CaPt3B [P4mm]; DFT-HSE06; volume: 15.7 Å³ per atom
intermetallic BaCu2Al [C2/m]; MACE-MPA-0 (machine-learned potential); volume: 23.4 Å³ per atom
ordered GaAs0.25Sb0.75 [R3m]; MACE-MPA-0 (machine-learned potential); volume: 28.3 Å³ per atom
CoPdNi4 [P3m1]; EAM (force field); volume: 11.8 Å³ per atom
Ni2LaAsN [Cmcm]; SOGGA11 (remark: doubtful: the cell isn't fully relaxed); volume: 15.0 Å³ per atom
Sn2Pb3S2Se3 [R3m]; rMS-RPBEl; volume: 27.8 Å³ per atom
K2LuInO4 (potassium lutetium indium oxide) [P2/m]; DFT-r2SCAN; volume: 14.9 Å³ per atom
CsGeO6I [P312]; PBE0; volume: 16.7 Å³ per atom
SiBr2Cl [C2/m], at 1.5 GPa; HSE06+D3; volume: 29.7 Å³ per atom
hexagonal ZnSe, -0.5% uniaxial strain parallel to [11-20]; DFT-r2SCAN; volume: 22.7 Å³ per atom; vs observed: unstrained ZnSe (P63mc): volume 22.39 Å³/atom (diffraction)
Fr2MnCdBrCl5 [Cm]; DFT-r2SCAN; volume: 31.6 Å³ per atom
intermetallic Ca4Au [Pm-3m]; DFT-r2SCAN; volume: 38.8 Å³ per atom
zinc-blende InSb [F-43m], +3% biaxial strain in the (111) plane; DFT-PBEsol; volume: 36.1 Å³ per atom; vs observed: unstrained InSb (F-43m): volume 33.85 Å³/atom (diffraction)
B4P2BiSb [P-4m2]; PBEsol+D3; volume: 15.0 Å³ per atom
chalcopyrite CuBSe2 [I-42d], -4.5% uniaxial strain along [001]; DFT-HSE06; volume: 16.7 Å³ per atom
Sc3ZnC (scandium zinc carbide) [P6_3/m]; MACE-MPA-0 (machine-learned potential) (remark: doubtful); volume: 18.3 Å³ per atom